DFT results

[SevenNet-0 (machine-learned potential)] rhombohedral Li2NbSbO6 in R3: formation energy per atom = -2.06 eV per atom
[LDA] trirutile-type NiTa2O6, FM spin arrangement: highest spin moment of any atom = 1.483 μB [experiment: NiTa2O6 (P42/mnm): ordered moment 1.93 μB (for Ni, at 2 K, by neutron diffraction, on a powder)]
[GFN1-xTB (tight binding)] TiO2(B) in C2/m, under biaxial strain of +2.4% in the (001) plane (remark: doubtful): directionally averaged hole effective mass (harmonic mean) = 2.804 m_e [experiment: unstrained TiO2 (anatase, I41/amd): hole mass 0.8 m_e (298 K)]
[SCAN] θ-Ni2Si: density of electronic states g(E) within roughly 0.2 eV on either side of the Fermi level = 0.540 states/eV per atom
[PBE] anti-CdI2-type Ti2O (remark: doubtful: it includes the strain energy of another functional's geometry): formation energy per atom = -1.80 eV per atom
[Stillinger-Weber (force field)] ordered MoS0.5Se1.5, freestanding sheet: lowest Γ-point phonon frequency excluding acoustic modes (imaginary reported as negative) = 124.0 cm-1
[rev-vdW-DF2] monoclinic ordered GeS0.25Se0.75 in Pm, +2% (001) biaxial strain, out-of-plane dimension fixed: mean nearest-neighbour distance = 2.540 angstrom, shortest S nearest-neighbour distance = 2.429 angstrom, largest S–ligand distance in the first coordination shell = 2.526 angstrom
[MACE-MPA-0 (machine-learned potential)] orthorhombic Zr4CN3 in Cmmm, under biaxial strain of +0.75% in the (001) plane: volume per atom = 12.5 Å³/atom